{"compound": "Ta2PdS6", "system": "ultrathin sheet, +0.5% in-plane biaxial strain", "method": "DFT-PBEsol", "mean distance to the nearest neighbour [Å]": 2.394, "height between the outermost atoms [Å]": 3.631, "shortest distance from S to its first shell of neighbours [Å]": 2.329, "longest distance from S to its first shell of neighbours [Å]": 2.590}
{"compound": "HfTi2V3N6", "space_group": "C2/m", "system": "+2% uniaxial deformation along [001], cell otherwise fixed", "method": "DFT (r2SCAN)", "remark": "doubtful", "energy relative to the unstrained cell [meV/atom]": 5.621}
{"compound": "VN", "space_group": "F-43m", "method": "PET-OMat-S (machine-learned potential)", "energy relative to the rocksalt structure [meV/atom]": 150.0}
{"compound": "Ge5Si6C5", "space_group": "Cm", "system": "external pressure of 4 GPa", "method": "GFN1-xTB (tight binding)", "volume [Å³ per atom]": 15.2}
{"compound": "rock-salt hafnium carbide", "space_group": "Fm-3m", "method": "DFT-PBEsol", "volume [Å³ per atom]": 12.3}
{"compound": "Rb2TaNbO6", "space_group": "Fm-3m", "method": "DFT-PBEsol", "mean electron mass [electron masses]": 0.38}
{"compound": "La2RhZn", "space_group": "P4/mmm", "method": "PET-OMat-S (machine-learned potential)", "elastic constant C11 [GPa]": 93.34, "elastic constant C12 [GPa]": 46.78, "elastic constant C13 [GPa]": 43.40, "elastic constant C33 [GPa]": 75.52, "elastic constant C44 [GPa]": -11.57}
{"compound": "CdCuB4H16", "space_group": "Cmm2", "method": "PET-OMat-S (machine-learned potential)", "energy of formation [eV per atom]": 0.03}
{"compound": "SnAl2", "space_group": "P-3m1", "method": "PET-MAD-S 1.6 (machine-learned potential)", "volume [Å³ per atom]": 19.9}
{"compound": "B2NP", "space_group": "P-4m2", "method": "MACE-MPA-0 (machine-learned potential)", "remark": "doubtful: it relaxed to a cell whose proportions differ from the given one's by over 8%", "lowest optical phonon at the zone centre (negative if imaginary) [cm⁻¹]": 313.3}
{"compound": "Al4TeSeS2", "space_group": "P3m1", "system": "external pressure of 1.5 GPa", "method": "rVV10", "volume [Å³ per atom]": 24.4}
{"compound": "Ge2Sn4S3Se3", "space_group": "P2/m", "method": "MACE-MPA-0 (machine-learned potential)", "volume [Å³ per atom]": 24.7}
{"compound": "Ti4C3N", "space_group": "Pm-3m", "method": "DFT (r2SCAN)", "volume [Å³ per atom]": 10.0}
{"compound": "Ag2P2S3Te3", "space_group": "Cm", "method": "DFT-PBE", "theoretical band gap [eV]": 0.20}
{"compound": "thortveitite-type yttrium disilicate", "method": "DFT-PBEsol", "theoretical band gap [eV]": 4.74}
{"compound": "YAl2P", "space_group": "P6222", "method": "DFT (LDA)", "density of states within about 0.4 eV of the Fermi level [states/eV per atom]": 0.542}
{"compound": "SrHgAsBr", "space_group": "Pmm2", "method": "DFT (LDA)", "remark": "doubtful: it relaxed to a cell whose proportions differ from the given one's by over 8%", "volume [Å³ per atom]": 25.8}
{"compound": "W4VN5", "space_group": "I4/m", "system": "at 4.5 GPa", "method": "DFT (LDA)", "remark": "doubtful", "density of states within about 0.2 eV of the Fermi level [states/eV per atom]": 0.569, "largest spin moment on one atom [μB]": 1.552}
{"compound": "FeCo3Se8", "space_group": "R-3", "method": "DFT-PBE", "density of states within about 0.4 eV of the Fermi level [states/eV per atom]": 0.509, "spin polarisation near the Fermi level [%]": 34.64, "largest spin moment on one atom [μB]": 0.724}
{"compound": "V2MoO8", "system": "ultrathin sheet, +1% uniaxial strain along the shortest lattice vector, other dimensions fixed", "method": "rSCAN", "remark": "doubtful", "electron affinity [eV]": 7.25}
{"compound": "matlockite-type BaFBr", "space_group": "P4/nmm", "method": "optB88-vdW", "lowest optical phonon at the zone centre (negative if imaginary) [cm⁻¹]": 74.19}
{"compound": "hexagonal diamond silicon", "observed": "highest zone-centre phonon = 516 cm⁻¹ (4-layer polytype, powder, Raman at room temperature)", "method": "DFT-PBE", "remark": "without LO-TO splitting", "top optical phonon [cm⁻¹]": 498}
{"compound": "CsMg2V3O10", "space_group": "P4/mmm", "method": "DFT (r2SCAN)", "largest spin moment on one atom [μB]": 0.010}
{"compound": "SnGeSi4O12", "space_group": "C2", "system": "+2% biaxial strain in the (001) plane", "method": "DFT-PBE", "energy relative to the unstrained cell [meV/atom]": 2.439, "mean in-plane stress, positive in tension [GPa]": 1.715}